rutile TiO2 [P42/mnm] by DFT (LDA) -> volume 10.1 Å³ per atom; vs observed: volume = 10.38 Å³/atom (diffraction)
CsCuSe [Cmcm] by DFT-HSE06 -> volume 43.8 Å³ per atom
Rh-Pt-Zn compound RhPt2Zn [Cmmm, No. 65] by r2SCAN+SOC -> volume 14.3 Å³ per atom
Ti4Bi2Sb5As [Amm2, No. 38], biaxially strained by +1.2% in the (010) plane by DFT-PBEsol -> volume 21.4 Å³ per atom
Ba2Sc2O5 (barium scandium oxide) [P4/mmm, No. 123], P = 9 GPa by LAK -> volume 15.1 Å³ per atom
Hf-Ta-Au compound Hf2TaAu [P4/mmm, No. 123] by DFT-PBEsol -> volume 19.1 Å³ per atom
SnPt2S2Se4 [Cm] by rVV10 -> volume 22.6 Å³ per atom
Si3Ge2Sn [I-4m2, No. 119], P = 1 GPa by r2SCAN+rVV10 -> volume 22.7 Å³ per atom